## tetragonal TiNi2Zn [P4/mmm]
HSE results
mean atomic volume: 13 A^3/atom

## monoclinic C2H4N2Te2 [P2_1/c]
HSE06+D3 results
mean atomic volume: 17 A^3/atom

## RhNiCu3Al5 [P4mm], +2% biaxial strain in the (100) plane
GGA-PBEsol results
mean atomic volume: 13 A^3/atom

## orthorhombic Pb4GaTaO8 [Cmmm], at 2 GPa
r²SCAN results
mean atomic volume: 14 A^3/atom

## hexagonal Y3RuGa3Ge2 [P-62m]
optB88-vdW results
mean atomic volume: 20 A^3/atom

## monoclinic Ta2SnO6 [C2/c], +1% uniaxial strain along [010]
HSE results
mean atomic volume: 13 A^3/atom
expt.: unstrained Ta2SnO6 (Cc): volume = 12.85 Å³/atom (diffraction)

## tetragonal AgCuCdSiTe4 [I-4], -0.8% biaxial strain in the (001) plane
GGA-PBEsol results
mean atomic volume: 29 A^3/atom

## orthorhombic Mg4Sn3S7 [Imm2], at 2 GPa
r2SCAN+D3(BJ)-ATM results
mean atomic volume: 20 A^3/atom

## monoclinic HfTi3Co2Au2 [Cm]
MACE-MPA-0 (machine-learned potential) results
mean atomic volume: 16 A^3/atom

## LaNa3Se3 [R-3]
PET-OMAD-S (machine-learned potential) results
mean atomic volume: 29 A^3/atom

## Pt7Al [Fm-3m]
MS0 results
mean atomic volume: 15 A^3/atom

## tetragonal Ga2B3N3P2 [I-4m2]
SevenNet-l3i5 (machine-learned potential) results
mean atomic volume: 10 A^3/atom